Calculated properties

Q: What does DFT (PBE) give for h-boron nitride [P63/mmc] (-0.75% biaxial strain parallel to (0001))?
A: The calculated energy gap is 3.6 eV.
Experimentally, unstrained BN (hexagonal, P63/mmc) has a band gap of 5.9 eV (direct).

Task: estimate the DFT (PBE) result for InBa2SbO6 [P4/mmm].
Answer: calculated energy gap 0.0 eV

Q: What does r²SCANh give for Na2Te3 [Cmce]?
A: The calculated energy gap is 1.0 eV.

Q: What does AM05 give for WSiC2 [P3m1]?
A: The calculated energy gap is 0.0 eV.

Q: What does WC give for TaCo3Li2O8 [R-3m]?
A: The calculated energy gap is 1.0 eV.

Task: estimate the HSE06@PBE result for In2GaAl3N6 [Cm].
Answer: calculated energy gap 2.7 eV

Task: estimate the r2SCAN meta-GGA result for Mn2CoNi [Pmmm] (+2.4% biaxial strain in the (010) plane).
Answer: calculated energy gap 0.0 eV

Q: What does HSE06@PBE give for Al2AsSb [R3m]?
A: The calculated energy gap is 1.1 eV.

Q: What does r²SCANh give for zinc selenide?
A: The calculated energy gap is 2.6 eV.
Experiment gives it a band gap of 2.71 eV (direct).

Task: estimate the GW (G₀W₀@PBE) result for wurtzite aluminum antimonide (+2.25% shear, axes [11-20] and [0001]).
Answer: calculated energy gap 1.6 eV
Experiment gives unstrained AlSb (zincblende, F-43m) a band gap of 1.62 eV.

Q: What does PBE0 give for GeSiO4 [C2221]?
A: The calculated energy gap is 7.1 eV.

Q: What does vdW-DF-C09 give for SnTiSr2O6 [Fm-3m] (at p = 6 GPa)?
A: The calculated energy gap is 3.3 eV.

Task: estimate the r2SCAN meta-GGA result for arsenic triiodide [R-3] (at p = 1 GPa).
Answer: calculated energy gap 2.2 eV
When AsI3 (R-3) at ambient pressure is measured, the band gap is 2.54 eV (single crystal, linear extrapolation to 0 K).

Task: estimate the DFT (PBEsol) result for NbHfO4 [P-4m2].
Answer: calculated energy gap 0.0 eV

Q: What does rev-vdW-DF2 give for chromium diselenide [P63/mmc] (+2% biaxial strain parallel to (0001))?
A: The calculated energy gap is 0.3 eV.
When CrSe2 (1H (trigonal prismatic) monolayer, P63/mmc) is measured, the band gap is 0.75 eV (monolayer, film, nanostructure, scanning tunneling spectroscopy).

Q: What does optB88-vdW give for NiPtSi2 [Pmn21] (+3% axial strain along [010] at fixed cross-section)?
A: The calculated energy gap is 0.0 eV.

Q: What does DFT (PBEsol) give for zirconium dioxide [P42/nmc] (+3% biaxial strain in (110), no Poisson relaxation)?
A: The calculated energy gap is 3.8 eV.
In experiments on unstrained ZrO2 (tetragonal, P42/nmc), the band gap is 5.8 eV.

Q: What does SCAN give for VSbO5 [Amm2] (+2.25% shear strain between [001] and [010])?
A: The calculated energy gap is 0.8 eV.

Task: estimate the DFT (PBEsol) result for NiTaNbMo3 [Cmm2].
Answer: calculated energy gap 0.0 eV

Q: What does DFT (PBE) give for GaInPAs [P-4m2]?
A: The calculated energy gap is 0.2 eV.

Task: estimate the DFT-LDA result for SnCuNi2 [P3m1] (-4.5% biaxial strain parallel to (0001)).
Answer: calculated energy gap 0.0 eV

Q: What does DFT (PBEsol) give for CuBi [P63/mmc] (+3.6% uniaxial strain along [1-100], other dimensions held)?
A: The calculated energy gap is 0.0 eV.
Experiment gives unstrained CuBi (NiAs type, P63/mmc) a band gap of 0 eV (a metal, no gap).

Q: What does DFT-LDA give for MoWGeSi3 [P4mm] (+1.2% biaxial strain parallel to (001))?
A: The calculated energy gap is 0.0 eV.

Task: estimate the GW (G₀W₀@PBE) result for titanium dioxide-II [Pbcn] (ε_[001] = +1.6%, uniaxial).
Answer: calculated energy gap 3.9 eV
When TiO2 (Pbcn) is measured, the band gap is 3.18 eV (powder, nanostructure, valence-loss EELS and UV-VIS diffuse reflectance).

Task: estimate the DFT (PBEsol) result for SrReSbBi [I4/mmm].
Answer: calculated energy gap 0.0 eV

Q: What does optB88-vdW give for TiSc2SiO7 [Cm] (ε_[100] = +1%, uniaxial)?
A: The calculated energy gap is 4.1 eV.

Task: estimate the HSE06 hybrid DFT result for TiHfMg4O8 [P2221] (+1.6% biaxial strain parallel to (001)).
Answer: calculated energy gap 5.3 eV

Q: What does PBE0 give for rhombohedral bismuth(III) selenide?
A: The calculated energy gap is 1.1 eV.
When it is measured, the band gap is 0.27 eV (tetradymite, 298 K).

Task: estimate the DFT (PBEsol) result for CrW3N4 [P3m1] (fixed W3MoN4 cell).
Answer: calculated energy gap 0.0 eV

Q: What does BLYP give for Al2NP [R3m] (ε_[1-100] = -0.8%, uniaxial)?
A: The calculated energy gap is 0.0 eV.

Q: What does HSE06 hybrid DFT give for rock-salt GeSe [Fm-3m]?
A: The calculated energy gap is 0.2 eV.
In experiments on GeSe (orthorhombic, Pnma), the band gap is 1.14 eV (single crystal).

Q: What does DFT (PBE) give for Al2ScLaO6 [P4/mmm] (fixed LaLuAl2O6 cell)?
A: The calculated energy gap is 1.9 eV.